With r2SCAN meta-GGA, we obtain for a neutral As vacancy (site 5 of 6) in Ga7AlAs8 (Pm) (32-atom cell) a mean outward shift of the defect site's first shell of neighbours of -0.189 Å and a largest shift of a host atom of 0.709 Å. With PBEsol+D3, we obtain for the (11-20) surface of In2PAs (R3m) (8.5 Å film) a calculated smallest direct gap of 1.157 eV. With DFT-LDA, we obtain for a neutral Ge vacancy (site 2 of 3) in Sn2Si3Ge5 (Cm) (30-atom cell, from the pure elements) (remark: doubtful: it includes the strain energy of another functional's geometry) a formation energy of 2.28 eV. Calculations on the orthorhombic HfZrCN (100) surface (No. 31) (film 8.1 angstroms in thickness) with r2SCAN+D3(BJ) (remark: doubtful: it includes the strain energy of another functional's geometry) yield a surface energy of 3.24 J/m2. In experiments on NaCl (Fm-3m), the surface energy is 0.3 J/m² (in air, splitting). With LAK, we obtain for the (110) surface of rock-salt NaCl (Fm-3m) (11.9 Å film) (remark: doubtful: it includes the strain energy of another functional's geometry) a surface energy of 0.44 J/m2. Calculations on orthorhombic Si3C2Ge (No. 44) with DFT (PBEsol) yield a lattice constant a of 3.201 Å, a lattice constant b of 10.16 Å, a lattice constant c of 4.831 Å, a density of 3.823 g/cm³, a mean distance to the nearest neighbour of 1.988 Å and a shortest distance between two atoms of 1.913 Å. With DFT (PBEsol), we obtain for a neutral aluminum vacancy (VAl) in cubic MgZnAl4O8 (No. 216) (supercell size: 28 atoms, reference: pure elements) a formation energy of 12.02 eV. In the lab, GaTe (C2/m) shows a band gap of 1.67 eV (nanostructure, 4 layers, room-temperature photoluminescence peak). Calculations on a sheet of monoclinic GaTe (C2/m) (2 layers) with HSE06@PBE yield a calculated band gap of 1.78 eV. With DFT (PBE), we obtain for NiAgCu2Al2 (P4mm) a density of states within about 0.2 eV of the Fermi level of 0.309 states/eV per atom. Calculations on cubic Co4AlFe3 (No. 229) with PW91 (remark: doubtful: it includes the strain energy of another functional's geometry) yield an energy of mixing from CoFe and CoAl in the Pm-3m structure of 3.453 meV/atom. With PBE+D3(BJ), we obtain for LiBiSb7InTe14 (Pm) a density of 6.695 g/cm³, a mean distance to the nearest neighbour of 2.984 Å, a lattice constant a of 7.405 Å, a lattice constant b of 4.295 Å, a lattice constant c of 23.16 Å and a β of the conventional cell of 90.02 °. Calculations on rhombohedral GaAl3AsSb3 (No. 160) with PET-OMat-S (machine-learned potential) yield a lowest optical phonon at the zone centre (negative if imaginary) of 39.68 cm⁻¹. With r2SCAN meta-GGA, we obtain for the monoclinic AuSe (010) surface (No. 12) (film 3.7 angstroms in thickness) a density of states within about 0.2 eV of the Fermi level of 0.180 states/eV per atom. With DFT (PBEsol), we obtain for a neutral chromium self-interstitial (Cr_i) in monoclinic Cr5Te8 (Te-rich case, periodic cell with 26 atoms) a formation energy of 0.95 eV. Calculations on cubic Ga4SbAs3 (No. 215) with DFT-LDA (remark: doubtful: it includes the strain energy of another functional's geometry) yield a formation energy of -0.23 eV/atom. With r2SCAN meta-GGA, we obtain for monoclinic Pt3IrSi4 (No. 8) a density of states within about 0.4 eV of the Fermi level of 0.214 states/eV per atom. With DFT (PBEsol), we obtain for a strontium-for-yttrium substitution (SrY) (site 3 of 3) in trigonal Y3Sc2InN6 (No. 156) (1 out of 9) a substitution energy of 3.47 eV. With DFT (PBE), we obtain for NiTi (P21/m) (under -1.5% of biaxial strain in the (010) plane) a density of states within about 0.4 eV of the Fermi level of 0.931 states/eV per atom. Calculations on a copper-for-palladium substitution (CuPd) in MgCu2-type BaPd2 (1 out of 16) with DFT (PBE) (remark: doubtful) yield a density of states within about 0.4 eV of the Fermi level of 0.331 states/eV per atom. Calculations on hexagonal Ta2NbN3 (No. 189) with DFT (PBEsol) yield a formation energy of -1.35 eV/atom. With DFT (PBE), we obtain for orthorhombic RuSeTe (No. 31) an electron effective mass of 0.72 m_e. With DFT (PBEsol), we obtain for a boron-for-nitrogen substitution (BN) (next to 2 Hf and 4 Zr) in tetragonal Hf3ZrN4 (No. 123) (1 out of 16) a density of states within about 0.4 eV of the Fermi level of 0.285 states/eV per atom. With r2SCAN meta-GGA, we obtain for the tetragonal CoTa2O6 (001) surface (No. 136) (film 18.0 angstroms in thickness) a mean distance to the nearest neighbour of 1.938 Å, a distance between the film's outermost nuclei of 17.53 Å and a shortest distance between two atoms of 1.871 Å. Calculations on a free-standing 2D crystal of orthorhombic TaIrS4 (No. 31) (number of layers: 1) with PET-OMat-S+D3(BJ) (machine-learned potential) yield a cleavage energy of 0.47 J/m2. With DFT-LDA, we obtain for a free-standing 2D crystal of Ga6Te3SeS2 a calculated band gap of 1.07 eV. Experimentally, bulk MgO (Fm-3m) has a band gap of 7.8 eV (direct). Calculations on the (001) surface of MgO (Fm-3m) (8.5 Å film) with LDA (VWN) yield a calculated band gap of 3.56 eV. With HSE06 hybrid DFT, we obtain for a sheet of Sn5GeS3Se3 (remark: doubtful: the step to a band edge, which was taken from another method's bands, may not hold here) a calculated band gap of 1.47 eV. In the lab, C (Fd-3m) shows a smallest direct gap of 7.3 eV (ultraviolet reflectance with Kramers-Kronig analysis). Calculations on cubic diamond (C) with GLLB-SC yield a calculated smallest direct gap of 6.988 eV. In experiments on BiTeCl (P63mc), the band gap is 0.77 eV (an absorption edge that doping may raise slightly, at 5 K, by infrared transmission, on thin flakes). Calculations on a neutral chlorine self-interstitial (Cl_i) in hexagonal BiTeCl (No. 186) (biaxially strained by +1.6% in the (0001) plane (ordered-cell indices), supercell of 24 atoms) with HSE06 hybrid DFT (remark: doubtful) yield a calculated widest gap near the Fermi level of 0.894 eV, a net spin moment of the cell of 0.500 μB and a largest spin moment on one atom of 0.081 μB. Calculations on a neutral hafnium vacancy (VHf) in rhombohedral Zn2HfSnO6 (No. 146) (calculated in a cell of 40 atoms) with HSE06 hybrid DFT yield a calculated widest gap near the Fermi level of 2.487 eV, a calculated gap between filled and empty levels of 0.000 eV, a net spin moment of the cell of 4 μB and a largest spin moment on one atom of 0.641 μB. Calculations on FeCoNi (P3m1) with EAM (force field) yield a volume of 11.2 Å³/atom. With GFN1-xTB (tight binding), we obtain for orthorhombic TaNbMo2Se8 (No. 25) (remark: doubtful: it relaxed to a cell whose proportions differ from the given one's by over 8%) a density of states within about 0.4 eV of the Fermi level of 0.481 states/eV per atom and a highest zone-centre vibration of the computed cell of 284.2 cm⁻¹.